DFT-PBE run on lanthanum oxytelluride (La2O2Te) (space group I4/mmm, No. 139), +1.5% biaxial strain in the (001) plane (remark: doubtful) finished: directional harmonic mean hole mass ⟨1/mh*⟩⁻¹ = 0.519 m0
PW91 run on cadmium(II) telluride (CdTe), at 1 GPa finished: directional harmonic mean hole mass ⟨1/mh*⟩⁻¹ = 0.154 m0 [experimental value: CdTe (F-43m) at ambient pressure: hole mass 0.72 mₑ (of the heavy hole)]
DFT (LDA) run on B1 magnesium monosulfide finished: directional harmonic mean hole mass ⟨1/mh*⟩⁻¹ = 0.480 m0, GH = 58.46 GPa, E_Hill = 142.3 GPa, elastic stiffness coefficient c11 = 165.3 GPa, elastic stiffness coefficient c12 = 43.23 GPa
DFT-r2SCAN run on TiSi3C4 (space group P-4m2), -2% biaxial strain in the (001) plane finished: directional harmonic mean hole mass ⟨1/mh*⟩⁻¹ = 0.618 m0, strain energy = 11.62 meV/atom, direction-averaged in-plane stress σip (positive for tension) = -8.240 GPa